Simulation summary

| Crystal | Symmetry | System | lab value | Method | Result |
|---|---|---|---|---|---|
| MgZnCdSSe2 | Cc, No. 9 | - | - | vdW-DF2 | electron band mass 0.13 m₀ |
| Ta2PdSi2 | Immm, No. 71 | - | - | PBEsol | E_form -0.64 eV per atom |
| In2Si2O7 | C2/m | - | a = 6.626, b = 8.604, c = 4.707 Å (single crystal, 300 K, single-crystal X-ray diffraction, on the paper's own axes), density = 5112 kg/m³ | r2SCAN | cell length a 6.657 Å; b 8.647 Å; c lattice constant 4.716 Å; density 4.991 g/cm³; average distance from each atom to its closest neighbor 1.717 Å; β (conventional cell) 102.8 ° |
| NaFeTiS4 | Cm, No. 8 | at p = 2.5 GPa | - | optB86b-vdW | magnetic moment 0.12 Bohr magnetons per atom |